Al4 As1 P3 [R3m] | BLYP | volume per atom 22.6 Å³/atom
Ge5 N8 Sn1 [I-4] | DFT-PBE | volume per atom 12.3 Å³/atom
Hf1 Nb3 O8 [C2/m] | LDA+U | DOS near E<sub>F</sub> (about ±0.4 eV) 0.549 states/eV per atom
Mg2SnSiN4 [I-4], +3% biaxial strain in the (100) plane, other dimensions held | DFT (LDA) (remark: doubtful) | directional harmonic mean hole mass ⟨1/m<sub>h</sub>*⟩⁻¹ 1.073 m₀
hexagonal cadmium(II) telluride | DFT-PBEsol | B<sub>0</sub> 44 GPa [expt.: CdTe (phase not stated): bulk modulus = 42.4 GPa (298 K, adiabatic, from measured elastic constants)]
Co3 Ni2 Pd1 [P3m1] | DFT-PBEsol | heat of formation 0.07 eV/atom
S2 Se2 Sn1 Zr1 [P3m1], uniaxially strained by -1% along [1-100] | DFT (LDA) (remark: doubtful: the gap is so narrow that the bands may be inverted) | directional harmonic mean hole mass ⟨1/m<sub>h</sub>*⟩⁻¹ 0.274 m₀
PbSnO3 [P4mm] | GW (G₀W₀@PBEsol) | calculated E<sub>g</sub> (direct) 3.592 eV [expt.: PbSnO3 (Fd-3m): band gap = 2.8 eV (powder, UV-vis diffuse reflectance)]
trilithium hexahydroaluminate (Li<sub>3</sub>AlH<sub>6</sub>) [R-3], [0001] axis strained by +3%, remaining dimensions unchanged | DFT-PBEsol (remark: without LO-TO splitting) | highest Γ-point phonon frequency 1596 cm^-1 [expt.: unstrained Li3AlH6 (R-3): highest zone-centre phonon = 1604 cm⁻¹ (Raman)]
Mg3 O4 Zn1 [Cmmm], (001) in-plane biaxial strain of +2.4%, no out-of-plane cell relaxation | DFT-PBE | ε(0) 18.6
Hf1 N3 Ti1 Zr1 [I4mm] | SevenNet-l3i5 (machine-learned potential) | volume per atom 11.3 Å³/atom
InGaAl2P4 [Cm], -1.5% biaxial strain in the (001) plane | DFT-PBE | calculated E<sub>g</sub> (direct) 1.734 eV
Al3As2Sb [P3m1] | DFT-PBEsol | mass per unit volume 3.907 g/cm^3 | mean distance to the closest neighbouring atom 2.493 angstrom | lattice parameter a 4.131 angstrom | lattice constant c 10.14 angstrom | mean distance between the aluminum site and the 4 closest atoms 2.533 angstrom
Ge2 Sn1 [P-3m1] | LAK | heat of formation 0.05 eV/atom
La2 Nb1 O8 Ta1 [C2], -1.5% (100) biaxial strain | DFT-PBEsol | volume per atom 13.3 Å³/atom
Mo1 O12 W3 [P4], uniaxially strained by -1% along [001] | DFT-PBE | volume per atom 13.7 Å³/atom
Al2 Ga1 In1 Sb4 [P1], ordered P1 structure with 50% unlike-atom pairs | DFT-PBEsol | energy relative to the Cm ordering with 46% unlike pairs 0.849 meV atom⁻¹
As2 Hg3 P1 Sr3 [P-6], in the unit cell of Ca<sub>3</sub>Hg<sub>3</sub>As<sub>2</sub>P | DFT-PBE | mean distance to the closest neighbouring atom 2.984 angstrom | mean distance between the strontium site and the 11 closest atoms 3.311 angstrom
Ge1 Pt6 Si2 [P-6], +1.5% (0001) biaxial strain | DFT-r2SCAN | volume per atom 15.0 Å³/atom
C2 Mo1 Si1 [P3m1], (10-10) in-plane biaxial strain of +3%, no out-of-plane cell relaxation | r2SCAN+SOC (remark: doubtful: the average over energy may be far from the value at the Fermi level itself, and can even change the other way) | DOS near E<sub>F</sub> (about ±0.2 eV) 0.294 states/eV per atom
S4 Ta1 Zr1 [P-6m2] | PBE+D3(BJ) | volume per atom 20.1 Å³/atom
Ba2 O6 Pb1 Sn1 [Fm-3m], -0.8% (110) biaxial strain | DFT-PBEsol | volume per atom 14.7 Å³/atom
W3NbS7Se [P3m1], +2% biaxial strain in the (0001) plane | PBE+D3(BJ) (remark: doubtful) | DOS near E<sub>F</sub> (about ±0.4 eV) 0.193 states/eV per atom
TlNbO4 [Cmmm] | DFT-PBE | calculated E<sub>g</sub> (direct) 1.470 eV
Cu1 Mn1 S7 V2 [C2] | DFT-PBE (remark: doubtful: it includes the strain energy of another functional's geometry) | heat of formation -0.46 eV/atom
inverse spinel Cd2SnO4 [Imma] | DFT (LDA) (remark: doubtful: it includes the strain energy of another functional's geometry) | heat of formation -1.55 eV/atom
alpha-sodium aluminum dioxide, -1.2% (0001) biaxial strain | PBE+D3 | total energy per atom referenced to zero strain 3.508 meV atom⁻¹ | direction-averaged in-plane stress σ<sub>ip</sub> (positive for tension) -5.093 GPa
L1₁-ordered CuPt | vdW-DF-C09 | calculated VBM–CBM gap 0.00 eV
Pt1 Ru4 [I4/mmm] | DFT-PBE | mass per unit volume 14.04 g/cm^3 | mean distance to the closest neighbouring atom 2.634 angstrom | lattice parameter a 2.710 angstrom | lattice constant c 19.31 angstrom | mean distance between the platinum site and the 12 closest atoms 2.768 angstrom
B2 CuPd [Pm-3m] | PET-OMAD-S (machine-learned potential) | volume per atom 13.0 Å³/atom [expt.: volume = 13.34 Å³/atom (diffraction)]
H1 Li1 Nb2 O6 [R3] | DFT-PBEsol (remark: without LO-TO splitting) | highest Γ-point phonon frequency 1231 cm^-1
Sc2InAlO6 [R3], -1% biaxial strain in the (0001) plane | MACE-MPA-0 (machine-learned potential) | volume per atom 11.2 Å³/atom